Compound  Space group  observed  Functional  Remark  Result
K2AgVS4  Fddd  -  revPBE+D3  -  calculated least direct gap 1.41 eV
KSi2P3  #15  -  optB86b-vdW  -  energy of formation -0.39 eV/atom
pyrite FeS2  #205  longitudinal speed of sound = 8.1 km/s (pyrite), transverse speed of sound = 5.18 km/s (pyrite, isotropic polycrystalline average), Debye temperature = 645 K (from Debye-type fit to thermal expansion)  vdW-DF3-opt2  -  longitudinal speed of sound 8.34 km/s; transverse speed of sound 5.27 km/s; Debye temperature 730 K
cubic double perovskite Ba2ZnWO6  -  -  r2SCANh  of the electrons alone, at long wavelengths  refractive index 2.09; birefringence 0.000
trirutile MgTa2O6  -  refractive index = 2.07 (in the basal plane, direct focusing in a polarizing microscope)  RPBE  of the electrons alone, at long wavelengths  refractive index 2.24; birefringence 0.0979
D03 Fe3Si  -  a = 5.651 Å (BiF3 type)  optB86b-vdW  -  lattice constant a 5.568 Å
BiMnO3  #15  highest zone-centre phonon = 635 cm⁻¹ (monoclinic distorted perovskite, single crystal, 300 K, Raman)  vdW-DF2  without LO-TO splitting  top optical phonon 492 cm-1
orthorhombic Ag2CrO4  -  -  vdW-DF-cx  -  calculated least direct gap 1.27 eV
beta-K2CrO4  -  -  PBEsol  without LO-TO splitting  top optical phonon 958 cm-1
stage-1 RbC8  -  formation enthalpy = -48.5 kJ/mol (from graphite and excess metal)  optB88-vdW  -  energy of formation -0.05 eV/atom
rhombohedral CrBr3  -  a = 6.26, c = 18.2 Å (BiI3 type, rhombohedral, hexagonal axes)  HSE06  -  lattice constant a 6.404 Å; lattice constant c 21.108 Å
ZnMn2O4  #141  highest zone-centre phonon = 679 cm⁻¹ (tetragonal spinel, ceramic, 300 K, micro-Raman scattering)  PBE+U  without LO-TO splitting  top optical phonon 623 cm-1